TlLuSe₂ (R3̄m), compare: mixture / RPBE / volume V from the Hammer–Hansen–Nørskov functional (RPBE): 29.97 Å3/atom / E_form (GGA-RPBE): -1.299 eV/atom
KNaSi8 (P2/m), compare: elements / RPBE / volume V from the Hammer–Hansen–Nørskov functional (RPBE): 25.30 Å3/atom / E_form (GGA-RPBE): 0.040 eV/atom
Sc2RhIr4AlB2 (P4/mbm), compare: elements / RPBE / volume V from the Hammer–Hansen–Nørskov functional (RPBE): 13.63 Å3/atom / E_form (GGA-RPBE): -0.908 eV/atom
ThIr5 (P6/mmm), compare: mixture / RPBE / volume V from the Hammer–Hansen–Nørskov functional (RPBE): 18.15 Å3/atom / E_form (GGA-RPBE): -0.433 eV/atom [observed: volume = 17.48 Å³/atom (diffraction)]
Cs₃InH₆ (C2/m), compare: mixture / RPBE / volume V from the Hammer–Hansen–Nørskov functional (RPBE): 25.81 Å3/atom / E_form (GGA-RPBE): -0.010 eV/atom
La₂CBr₂ (P3̄m1), compare: mixture / RPBE / volume V from the Hammer–Hansen–Nørskov functional (RPBE): 33.89 Å3/atom / E_form (GGA-RPBE): -1.171 eV/atom
La₃Au₃Sb₄ (I4̄3d), compare: mixture / RPBE / volume V from the Hammer–Hansen–Nørskov functional (RPBE): 27.58 Å3/atom / E_form (GGA-RPBE): -0.946 eV/atom
C-type AlP3O9 (Cc), compare: mixture / RPBE / volume V from the Hammer–Hansen–Nørskov functional (RPBE): 12.44 Å3/atom / E_form (GGA-RPBE): -2.148 eV/atom [observed: volume = 11.39 Å³/atom (diffraction)]
Pt₂GaI₇ (I4₁), compare: mixture / RPBE / volume V from the Hammer–Hansen–Nørskov functional (RPBE): 47.74 Å3/atom / E_form (GGA-RPBE): -0.258 eV/atom
NaMnF₄ (C2/m), compare: structure / RPBE / volume V from the Hammer–Hansen–Nørskov functional (RPBE): 15.07 Å3/atom / E_form (GGA-RPBE): -2.557 eV/atom / RPBE max. site moment: 3.17 Bohr magnetons [observed: NaMnF4 (P21/c): volume = 12.81 Å³/atom (diffraction)]
MgCoIO₆ (P312), compare: mixture / RPBE / volume V from the Hammer–Hansen–Nørskov functional (RPBE): 11.37 Å3/atom / E_form (GGA-RPBE): -0.860 eV/atom
CaSm₄Ni₂B₆ (R3̄m), compare: mixture / RPBE (remark: 4f levels left out) / volume V from the Hammer–Hansen–Nørskov functional (RPBE): 16.72 Å3/atom / E_form (GGA-RPBE): -0.395 eV/atom